GeSb2Te4 (R-3m), +1% biaxial strain in the (0001) plane, other dimensions held | WC (remark: doubtful) | average DOS within approximately ±0.2 eV of the Fermi level: 0.341 states/eV per atom
MoSnS2Se2, sheet | DFT-PBEsol | average DOS within approximately ±0.2 eV of the Fermi level: 0.352 states/eV per atom
LaYAl2O6 (R32), (0001) biaxial strain, ε = -1% | DFT-PBE (remark: without LO-TO splitting) | ω_max(Γ): 748 cm-1
phase III KNO3, under uniaxial strain of +3% in the [1-100] direction, other dimensions fixed | DFT-PBE | static k value: 5.5 [observed: unstrained KNO3 (Pnma): static permittivity = 4.37 (powder, 293 K, radio-frequency dielectric measurement)]
Pt5NiGe3Si (Amm2) | DFT-PBEsol | longest Ge bond length in the first coordination shell: 2.655 angstrom
4H-SiC (P63mc), +1% biaxial strain in the (10-10) plane | MACE-MPA-0 (machine-learned potential) | strain energy Es: 3.355 meV per atom | mean in-plane normal stress in the tension-positive convention: 5.003 GPa
Y2CdS4 thiospinel, (001) biaxial strain, ε = -0.5% | r2SCAN+D3(BJ) | average electronic part of the relative permittivity: 5.528 | long-wavelength refractive index n∞ averaged over polarisation directions: 2.351
WMoN2 (P-3m1), (0001) biaxial strain, ε = +1% | DFT-PBE | average DOS within approximately ±0.2 eV of the Fermi level: 0.450 states/eV per atom | average vF: 7.108 10⁵ m/s | strain energy Es: 3.921 meV per atom | mean in-plane normal stress in the tension-positive convention: 6.206 GPa
HfZrO4 (Pc), +1% uniaxial strain along [100] | DFT (r2SCAN) | strain energy Es: 0.848 meV per atom | applied uniaxial stress (σ > 0 for tension): 2.349 GPa
BaCaRuO4 (I4mm), (001) biaxial strain, ε = -2% | CHGNet 0.3.0 (machine-learned potential) | volume: 14.3 Å³/atom
PtCu2Al (R-3m) | EAM (force field) (remark: doubtful: it relaxed to a cell whose proportions differ from the given one's by over 8%) | C44: 29.30 GPa | Poisson's ratio (Voigt–Reuss–Hill average): 0.358 | longitudinal sound velocity vl (polycrystalline): 3.857 km s⁻¹ | speed of sound (shear waves, polycrystal): 1.812 km s⁻¹ | Debye temperature (elastic): 255.6 K
wurtzite SiGe (P63mc) | DFT-PBE | volume: 21.9 Å³/atom